Computed values

DFT-LDA gives tetragonal C1 N1 Zr2(110) surface [P4/mmm] (film thickness 11.5 Å) a calculated band gap of 0.00 eV. DFT-LDA gives a two-dimensional (2D) nanosheet of 1T-TiSe2 (1 layer thick) a formation enthalpy of -1.12 eV atom⁻¹. GGA-PBEsol predicts that the (110) surface of MnAu4 [I4/m] (4.5 Å film) has a magnetization M of 0.86 Bohr magnetons per atom. PBE+D3(BJ) gives MoTe4Br [P-1] (remark: doubtful) a hole effective mass mh* harmonically averaged over directions of 0.581 m_e. GGA-PBE gives hexagonal Ni1 Pt1(11-20) surface [P-6m2] (film thickness 5.4 Å) an electron work function of 5.04 eV. PET-MAD-S 1.6 (machine-learned potential) gives a N-for-C substitution (4-fold site) in rhombohedral C2 Si1 W1 [R3m] (1 in every 14 substituted) a ΔE_sub of -1.73 eV. BLYP predicts that the (110) surface of thortveitite-type In2Ge2O7 [C2/m] (15.9 Å film) (remark: doubtful: it includes the strain energy of another functional's geometry) has a surface formation energy of 0.57 J/m2. DFT-LDA gives a neutral Au-on-Ni antisite defect (next to 1 Au, 3 Cu, 6 Ni and 4 Sn) in rhombohedral Au1 Cu1 Ni4 Sn2 [R-3m] (32-atom host supercell) a D(E) averaged from about 0.4 eV below to about 0.4 eV above EF of 0.491 states/eV per atom. In experiments on ZrAl3 (I4/mmm), the volume is 17.26 Å³/atom (diffraction). r²SCAN gives D023 ZrAl3 [I4/mmm] an atomic volume of 17.2 Å³ per atom. r²SCAN predicts that a neutral Ca-on-Al antisite defect in C15 CaAl2 [Fd-3m] (24-atom host supercell) has a D(E) averaged from about 0.4 eV below to about 0.4 eV above EF of 0.450 states/eV per atom. GGA-PBE gives a F-for-O substitution in orthorhombic Cu1 Li2 O2 [Immm] (25% F doping) (remark: doubtful) a calculated largest energy gap near the Fermi level of 0.839 eV. GGA-PBE gives a Bi-for-Se substitution (site 2 of 7) in trigonal S1 Se7 W4 [P3m1] (1 in every 21 substituted) (remark: doubtful: the moment doesn't fit the electron count, so bands are partly filled on this k-mesh) a cell spin magnetic moment of 0.625 μ_B and a largest on-site spin moment of 0.187 μ_B. r²SCAN predicts that a two-dimensional (2D) nanosheet of monoclinic Hf2 S1 Se3 [C2/m] (3 ML) has an electron affinity χ of 5.12 eV. vdW-DF gives the (10-10) surface of C14 YOs2 [P63/mmc] (4.5 Å film) (remark: doubtful: it includes the strain energy of another functional's geometry) a surface formation energy of 2.16 J/m2. rVV10 gives a Te-for-Br substitution in tetragonal Br1 Cu1 I1 [P-4m2] (1 in every 8 substituted) (remark: doubtful: it includes the strain energy of another functional's geometry) a ΔE_sub of 1.17 eV. PET-OMat-S (machine-learned potential) gives a neutral vacant S site (3-fold site) in trigonal Au6 Cs4 S5 [P31m] (supercell size: 30 atoms, reference: pure elements) a formation energy E_f of 1.65 eV. HSE gives trigonal As1 In3 P1 Sb1(11-20) surface [P3m1] (film thickness 8.7 Å) a calculated band gap of 1.55 eV. GFN1-xTB (tight binding) gives P substituting for Si (next to 2 Ge and 2 Si) in GeSi3 [Cmcm] (16.7% P) a calculated energy of the lowest unoccupied state relative to the highest occupied state of 0.000 eV. mBJ gives NaLiBi2O6 [R32] an effective mass of electrons of 0.70 m_e. DFT-LDA gives a two-dimensional (2D) nanosheet of monoclinic Bi1 Sb1 Te3 [P2/m] (2 ML) a valence band maximum below the vacuum level of 5.06 eV. GGA-PBE predicts that rock-salt LaSb(001) surface [Fm-3m] (film thickness 9.7 Å) (remark: doubtful) has an electron work function of 3.71 eV. Measurements on AlAs (F-43m) find an electron affinity of 3.5 eV (300 K). GGA-PBEsol predicts that wurtzite AlAs(11-20) surface [P63mc] (film thickness 8.1 Å) has an electron affinity χ of 3.85 eV. GGA-PBEsol gives tetragonal Ag1 Cl5 Li4 [I4/mmm] an elastic tensor component C13 of 21.21 GPa, an elastic tensor component C33 of 68.97 GPa, an elastic tensor component C44 of 13.48 GPa, a Poisson's ratio (Hill) of 0.300, an aggregate compressional wave velocity VP of 4.579 km/s and a shear sound speed (polycrystalline) of 2.448 km/s. r²SCAN gives rhombohedral Hf1 O6 Pb2 Zr1 [R3m] a cell parameter a of 5.867 Å, a cell parameter along the c axis of 14.57 Å, a calculated density of 8.943 g/cm3, an average nearest-neighbor distance ⟨dNN⟩ of 2.112 Å and a mean nearest-neighbour (NN) distance of lead for a coordination number of 3 of 2.440 Å. GGA-PBEsol predicts that alpha-Ge(111) surface (slab thickness 19.7 Å, H-passivated) has an electron affinity χ of 4.10 eV. WC predicts that a two-dimensional (2D) nanosheet of Ga4 S1 Se3 (remark: doubtful: it includes the strain energy of another functional's geometry) has an alloy formation energy referenced to the corresponding GaSe and GaS sheets of 5.384 meV per atom. GGA-PBEsol predicts that Cu4Mn2SnPtS8 [Amm2] has a D(E) averaged from about 0.4 eV below to about 0.4 eV above EF of 0.424 states/eV per atom, a spin polarisation of the electronic states near the Fermi level of 28.92 %, a largest on-site spin moment of 3.287 μ_B and a mixing energy relative to Cu2MnSnS4 and Cu2MnPtS4 in the I-42m structure of 7.940 meV per atom. GGA-PBEsol predicts that tetragonal Ge1 Ir1 Ru1 Si1(110) surface [P4mm] (film thickness 8.2 Å) has a D(E) averaged from about 0.2 eV below to about 0.2 eV above EF of 0.562 states/eV per atom. SevenNet-0+D3(BJ) (machine-learned potential) gives ZrTi3S8 [Cm] a maximum zone-centre phonon frequency ω_max of the modelled cell of 406.3 cm^-1. When Nb1 Se2 (P63/mmc) is measured, the work function is 5.9 eV. r²SCAN predicts that a two-dimensional (2D) nanosheet of hexagonal Nb1 Se2 [P63/mmc] (1 layer thick) has an electron work function of 5.65 eV. AM05 gives a neutral vacant Be site (site 3 of 10) in monoclinic Be24 Hf1 Mn1 [C2/m] (26-atom host supercell) a D(E) averaged from about 0.4 eV below to about 0.4 eV above EF of 0.231 states/eV per atom, a spin polarisation of the electronic states near the Fermi level of -0.53 %, a cell spin magnetic moment of 2.075 μ_B and a largest on-site spin moment of 2.218 μ_B. DFT-LDA gives Bi substituting for Sn in ZnSnO3 [R32] (1 in 8) (remark: doubtful) a cell spin magnetic moment of 0.926 μ_B.